First-principles data

r²SCAN gives W5Nb3 (Im-3m, no. 229) (-3.6% biaxial strain in the (001) plane) a mass density of 15.64 g/cm^3, a nearest-neighbor distance averaged over all atoms of 2.747 angstrom, a minimum distance from W to its nearest neighbors of 2.747 angstrom, a longest W bond length in the first coordination shell of 2.747 angstrom and a strain perpendicular to the (001) plane of 3.365 %.

AM05 predicts that Sn3AgNi3 (Cm, no. 8) (remark: doubtful: it includes the strain energy of another functional's geometry) has a heat of formation of -0.03 eV per atom.

HSE06+D3(BJ) predicts that TaWS2Se2 (R3m) has a density of states N(E) averaged over approximately EF ± 0.2 eV of 0.278 states/eV per atom.

r²SCAN gives V4WTa5 (P4/mmm, no. 123) a density of states N(E) averaged over approximately EF ± 0.2 eV of 1.456 states/eV per atom, a polycrystalline shear modulus in the Voigt-Reuss-Hill approximation of 56.19 GPa, a Young's modulus E in the Hill approximation of 154.5 GPa, a single-crystal elastic constant C11 of 299.9 GPa, a single-crystal elastic constant C12 of 165.9 GPa and a single-crystal elastic constant C13 of 154.7 GPa.

r²SCAN gives Ca2H3Br (P-3m1, no. 164) (+0.8% uniaxial strain along [0001]) a total energy per atom referenced to zero strain of 0.188 meV atom⁻¹ and a stress along the uniaxial loading direction (positive for tension) of 0.670 GPa.

HSE gives ordered Cs0.75Na0.25Te (Immm, no. 71) an a of 5.868 angstrom, a b-axis length of 6.597 angstrom, a unit-cell edge length c of 20.60 angstrom, a mass density of 3.883 g/cm^3, a nearest-neighbor distance averaged over all atoms of 3.259 angstrom and a minimum distance from Cs to its nearest neighbors of 3.894 angstrom.

PBEsol+U+SOC predicts that ULi6O6 (R-3m, no. 166) (+2% biaxial strain in the (0001) plane) has a hole effective mass (harmonic mean over directions) of 2.474 m0, a total energy per atom referenced to zero strain of 5.087 meV atom⁻¹ and an average in-plane stress (tensile positive) of 3.482 GPa.

HSE predicts that In3Ga3AsN5 (Pm) has a me* of 0.11 m0.

MACE-MPA-0 (machine-learned potential) predicts that AlGa6N3As4 (Imm2, no. 44) (+3.38% shear strain between [010] and [001]) has a total energy per atom referenced to zero strain of 2.583 meV atom⁻¹ and a shearing stress (τ) of 1.368 GPa.

r²SCAN gives Al3RhPt2 (P4/mmm, no. 123) an average volume per atom of 14.0 A^3/atom.

GGA-PBEsol gives Cs2K4I5Br (Amm2) (+1.8% shear strain between [001] and [010]) a hole effective mass (harmonic mean over directions) of 1.055 m0, a total energy per atom referenced to zero strain of 0.137 meV atom⁻¹ and a shearing stress (τ) of 0.053 GPa.

r²SCAN gives IrSbTe (P213, no. 198) (-1% biaxial strain in the (111) plane) a hole effective mass (harmonic mean over directions) of 0.280 m0, a total energy per atom referenced to zero strain of 3.789 meV atom⁻¹ and an average in-plane stress (tensile positive) of -2.748 GPa.

HSE predicts that AlGa3As3Sb (R3m, no. 160) (-2.4% biaxial strain in the (0001) plane) has a theoretical VBM–CBM gap of 0.72 eV.

GGA-PBEsol predicts that Co3NiB2 (Fmm2, no. 42) has a magnetic moment per atom of 0.36 μ_B/atom.

OFR2 gives TaRu4Al3 (P4/mmm) a heat of formation of -0.70 eV per atom.

HSE gives Y6Mg2N (Fm-3m, no. 225) a heat of formation of -0.44 eV per atom.

MACE-MPA-0 (machine-learned potential) gives In2Co3 (P4/mmm, no. 123) an average volume per atom of 14.5 A^3/atom.

DFT-LDA gives MnGa4 (Im-3m) (remark: not the ground state) a theoretical VBM–CBM gap of 0.00 eV. In the lab, MnGa4 (Im-3m) shows a band gap of 0 eV (a metal, no gap).

WC gives Al2AuPd (C2/m, no. 12) (remark: doubtful: it includes the strain energy of another functional's geometry) a total-energy difference E − E_P-3m1 of -88.60 meV atom⁻¹.

GLLB-SC predicts that InAuGeSe2S2 (C2, no. 5) (+1.6% uniaxial strain along [100]) (remark: doubtful) has a hole effective mass (harmonic mean over directions) of 1.374 m0.

PBEsol+SOC predicts that FeAc2NaO6 (Fm-3m, no. 225) (remark: not the ground state) has a magnetic moment per atom of 0.30 μ_B/atom.

GGA-PBEsol gives GaFe6Ge (P-6m2, no. 187) (-2% biaxial strain in the (0001) plane) a reflectivity R(λ = 589 nm) of 61.45 %, a RI at 589 nm of 3.033, an optical extinction coefficient at a wavelength of 589 nm of 3.900, a RI at 193 nm of 1.893 and an optical extinction coefficient at a wavelength of 193 nm of 2.173.

GGA-PBEsol gives SnRu4Nb3 (R-3m, no. 166) a heat of formation of -0.22 eV per atom.

r2SCAN+rVV10 predicts that Sc6Sn3Te11Se (Cm, no. 8) has a mass density of 5.465 g/cm^3, a nearest-neighbor distance averaged over all atoms of 2.912 angstrom, an a of 7.295 angstrom, a b-axis length of 12.63 angstrom, a unit-cell edge length c of 14.11 angstrom and a β angle of the conventional unit cell of 99.92 deg.